Mo2Al3 (space group I4/mmm)
functional: PBEsol+DMFT
highest long-lived on-site d-electron moment in the paramagnetic (PM) phase: 0.102 Bohr magnetons
maximum short-time (τ = 0) d-shell moment: 1.741 Bohr magnetons
QP mass enhancement: 1.101

Ba$_{3}$TiO$_{5}$ (space group P$\bar{4}$3m, cubic)
functional: r2SCAN meta-GGA
effective mass of electrons: 0.45 m0

tetragonal trinickel phosphide, uniaxially strained by -1.2% along [001]
functional: DFT-LDA
N(E) within ~0.4 eV of E$_{F}$: 0.660 states/eV per atom

HfTi$_{2}$N$_{3}$ (space group C2/m, monoclinic)
functional: PET-OMat-S (machine-learned potential)
G$_{Hill}$: 147.1 GPa
E$_{VRH}$: 370.2 GPa
Poisson's ratio (Voigt–Reuss–Hill average): 0.258
v$_{L}$ (polycrystal): 7.332 km/s
S-wave velocity of the polycrystalline material: 4.185 km/s
Debye temperature from elastic constants: 633.9 K

Sc$_{6}$Cu$_{2}$ZnAg$_{3}$ (space group I4mm, tetragonal)
functional: GGA-PBEsol
N(E) within ~0.4 eV of E$_{F}$: 0.939 states/eV per atom
G$_{Hill}$: 37.96 GPa
E$_{VRH}$: 100.2 GPa
C11: 146.7 GPa
C12: 52.09 GPa
C13: 78.13 GPa

tetragonal UPd2Si2 (space group I4/mmm, No. 139)
functional: GGA-PBEsol
formation energy from the elements: -0.63 eV per atom

Cd$_{3}$Be$_{2}$Se$_{5}$ (space group Imm2, orthorhombic)
functional: r2SCAN meta-GGA
G$_{Hill}$: 24.69 GPa
E$_{VRH}$: 65.25 GPa
Poisson's ratio (Voigt–Reuss–Hill average): 0.321
v$_{L}$ (polycrystal): 4.214 km/s
S-wave velocity of the polycrystalline material: 2.163 km/s

Mn$_{3}$Si$_{2}$ (space group R$\bar{3}$m, rhombohedral)
functional: PBEsol+DMFT
highest long-lived on-site d-electron moment in the paramagnetic (PM) phase: 0.966 Bohr magnetons
maximum short-time (τ = 0) d-shell moment: 2.133 Bohr magnetons
QP mass enhancement: 2.332

In$_{4}$Ga$_{2}$Te$_{3}$Se$_{3}$ (space group P3m1, trigonal), ε$_{biax}$ = +2.4% in the (0001) plane
functional: PET-MAD-S 1.6+D3(BJ) (machine-learned potential)
V/N: 31.5 A^3/atom

BaSr$_{2}$S$_{3}$ (space group C2/m, monoclinic)
functional: r2SCAN meta-GGA
formation energy from the elements: -2.46 eV per atom

MoWCo$_{4}$Ni$_{2}$ (space group Cmmm, orthorhombic), ε$_{biax}$ = -2.4% in the (010) plane
functional: GGA-PBEsol
N(E) within ~0.2 eV of E$_{F}$: 1.188 states/eV per atom
E$_{strained}$ − E$_{unstrained}$: 16.78 meV atom⁻¹
average in-plane stress (σ$_{xx}$ + σ$_{yy}$)/2 (tensile > 0): -10.29 GPa

SnO (space group Pmn21)
functional: RS-DDH
theoretical E$_{g}$^dir: 2.860 eV
measured: SnO (P4/nmm): smallest direct gap = 2.27 eV

BeAs$_{2}$ (space group C2/c, monoclinic), ε$_{biax}$ = -1.6% in the (001) plane
functional: GGA-PBEsol
V/N: 18.4 A^3/atom

trizinc dinitride (space group R$\bar{3}$c, rhombohedral)
functional: HSE12
theoretical band gap E$_{g}$: 1.31 eV
measured: Zn3N2 (cubic anti-bixbyite, Ia-3): optical gap = 1.31 eV (film, optical transmittance and reflectance)

Cd$_{4}$ZnS$_{4}$Se (space group R3m, rhombohedral)
functional: Stillinger-Weber (force field)
frequency of the lowest Γ-point optical mode (negative values denote imaginary frequencies): 51.88 cm-1

Ba2CdBi2 (space group Cmc21)
functional: PET-OMat-S (machine-learned potential)
G$_{Hill}$: 12.60 GPa
E$_{VRH}$: 32.23 GPa
Poisson's ratio (Voigt–Reuss–Hill average): 0.279
v$_{L}$ (polycrystal): 2.523 km/s
S-wave velocity of the polycrystalline material: 1.396 km/s
Debye temperature from elastic constants: 133.9 K